Compound	Symmetry	System	Theory	Remark	Mean atomic volume [Å3/atom]	experiment
TaIrCu4	F-43m	-	HSE06	-	13	-
LaRu₂Zn₂C	No. 123	-	PET-OMat-S (machine-learned potential)	-	16	-
Cs4RbKAs2	P-6m2	-	HSE06	-	46	-
ZnSi5	Cmmm	-	PBEsol	-	14	-
HfV₂N₂	No. 71	-	PBEsol	-	11	-
NaSrHfNbO₆	No. 216	-	SCAN	-	13	-
SrBiFeNbO₆	No. 146	-	PBEsol	-	13	-
L10 AuCu	-	-4.5% (100) biaxial strain	HSE06	-	15	unstrained AuCu (P4/mmm): volume 14.39 Å³/atom (diffraction)
C₄H₁₂Br₄FeAs	No. 216	at 1 gigapascals	HSE06+D3	-	14	-
Ir₂AgRu₄	No. 44	at 4 gigapascals	PET-OMAD-S (machine-learned potential)	-	14	-
BAl₃P₂As₂	No. 35	-	PBEsol	-	19	-
ordered RhPdSb₀.₅As₀.₅	No. 99	uniaxial strain ε = +2% along [110]	r2SCAN	-	17	-
Sr2FeTaO6	P4/mmm	+2% biaxial strain in the (001) plane	vdW-DF-cx	doubtful	13	unstrained Sr2FeTaO6 (P21/c): volume 12.57 Å³/atom (diffraction)
Ce2HfO6	P-3m1	-3% uniaxial strain along [0001]	LAK	-	13	-
SbOI₃	No. 12	-	rev-vdW-DF2	-	32	-
Li₂SnTe₃	No. 9	-	r2SCAN	-	33	-
MgSiO₃ post-perovskite	No. 63	-2% (001) biaxial strain	PBEsol	-	8	unstrained MgSiO3 (Pbca): volume 10.39 Å³/atom (diffraction)
Bi4STe5	Cm	-	GFN1-xTB (tight binding)	-	29	-
Zn₂AuAl	No. 123	-	r2SCAN	-	16	-
NbAu	No. 123	-	HSE06	-	17	-
SrBi2O6	P-31m	at 5 GPa	MS-PBEl	-	16	SrBi2O6 (P-31m) at ambient pressure: volume 15.77 Å³/atom (diffraction)
Cs₃SO₄H	No. 215	uniaxial strain ε = +2% along [111]	r2SCAN	-	24	-
Sr₂TaNO₃	No. 71	at 2 gigapascals	PET-MAD-S 1.6 (machine-learned potential)	-	14	-
Sr₂CuZn₂Sb₃	No. 194	at 2 gigapascals	r2SCAN	-	26	-